At the PBE+D3(BJ) level, Ga4N3Cl3 (space group #8) shows a theoretical smallest direct gap of 2.142 eV.

At the HSE06@PBE level, the (010) surface of BiF3 (space group Pnma) (10.8 Å film) shows a theoretical smallest direct gap of 6.146 eV.

According to HSE06@PBE, the GaAlO3(11-20) surface (space group #161) (thickness t = 9.8 Å) has a theoretical smallest direct gap of 3.976 eV. Measurements on GaAlO3 (alloy, R-3c) find a band gap of 6.45 eV (film, XPS energy-loss onset).

At the DFT-r2SCAN level, the Al3NPSb(010) surface (space group #8) (thickness t = 5.4 Å) shows a theoretical smallest direct gap of 0.784 eV.

At the DFT-PBEsol level, the MnP-type vanadium(II) sulfide(100) surface (thickness t = 5.8 Å) (remark: doubtful: the gap is so narrow that the bands may be crossed or inverted) shows a theoretical smallest direct gap of 0.154 eV.

At the DFT-HSE06 level, the Cd2AsCl(11-20) surface (space group #156) (thickness t = 8.9 Å) shows a theoretical smallest direct gap of 1.437 eV.

According to HSE03, the t-tellurium(0001) surface (thickness t = 6.0 Å) has a theoretical smallest direct gap of 1.319 eV. When bulk Te (P3121) is measured, the band gap is 0.32 eV (300 K, direct).

At the DFT-PBEsol level, the (10-10) surface of wurtzite GaAs (space group P63mc) (6.9 Å film) shows a theoretical smallest direct gap of 1.252 eV. In the lab, bulk GaAs (sphalerite, F-43m) shows a band gap of 1.43 eV (at Γ).

According to DFT (LDA), the (001) surface of BaAg2TiSe4 (space group I222) (8.4 Å film) has a theoretical smallest direct gap of 1.191 eV.

According to PBE+D3(BJ), a 2D sheet of CdCl2-type cadmium dibromide (space group #166) (1 monolayer) has a theoretical smallest direct gap of 3.292 eV. Measurements on bulk CdBr2 (R-3m) find a band gap of 4.5 eV.

According to PBEsol+D3(BJ), the (010) surface of Te2GeO6 (space group P21/c) (13.7 Å film) has a theoretical smallest direct gap of 2.373 eV.

According to DFT (LDA), the (11-20) surface of Ga5P3As2 (space group R3m) (3.9 Å film) has a theoretical smallest direct gap of 1.883 eV. In the lab, GaP0.6As0.4 (alloy, F-43m) shows a smallest direct gap of 2.16 eV (polycrystal, 1e+17 carriers per cm³, 300 K, electroreflectance).

According to HSE06@PBE, the GaAl2P3(11-20) surface (space group #156) (thickness t = 7.7 Å) has a theoretical smallest direct gap of 2.269 eV.

At the DFT-HSE06 level, the In3Al2P2As3(11-20) surface (space group #160) (thickness t = 6.2 Å) shows a theoretical smallest direct gap of 1.307 eV.

At the PBE0@PBE level, the baddeleyite-type TaNO(001) surface (thickness t = 10.2 Å) shows a theoretical smallest direct gap of 3.833 eV. In the lab, bulk TaNO (P21/c) shows a smallest direct gap of 2.67 eV (powder, optical).

According to HSE06@PBE, BiSbSeTe2 (space group #160) (remark: doubtful: the gap is so narrow that the bands may be crossed or inverted) has a theoretical smallest direct gap of 0.029 eV.

At the DFT-HSE06 level, the Ba2Te3(110) surface (space group #109) (thickness t = 7.0 Å) shows a theoretical smallest direct gap of 1.380 eV.

According to DFT-HSE06, zinc-blende copper monochloride has a theoretical smallest direct gap of 2.463 eV. Experiment gives it a band gap of 3.3 eV.

According to HSE06@PBE, the rock-salt lead monotelluride(001) surface (thickness t = 9.7 Å) has a theoretical smallest direct gap of 1.137 eV. Experimentally, bulk PbTe (rocksalt, Fm-3m) has a smallest direct gap of 0.32 eV (300 K).

According to HSEsol, the (11-20) surface of PbSnSe2 (space group R-3m) (4.3 Å film) has a theoretical smallest direct gap of 1.887 eV.

According to HSE06@PBE, a 2D sheet of HfSn3Se8 (space group #164) (3-layer slab) has a theoretical smallest direct gap of 0.938 eV.

At the DFT-r2SCAN level, the In4GaAs2Sb3(11-20) surface (space group #160) (thickness t = 8.9 Å) shows a theoretical smallest direct gap of 1.106 eV.

According to TPSS, the AlBN2(010) surface (space group #26) (thickness t = 10.0 Å) has a theoretical smallest direct gap of 2.252 eV.

According to DFT-PBE, the Hg3Zn2SeTe4(010) surface (space group #8) (thickness t = 4.5 Å) has a theoretical smallest direct gap of 1.536 eV.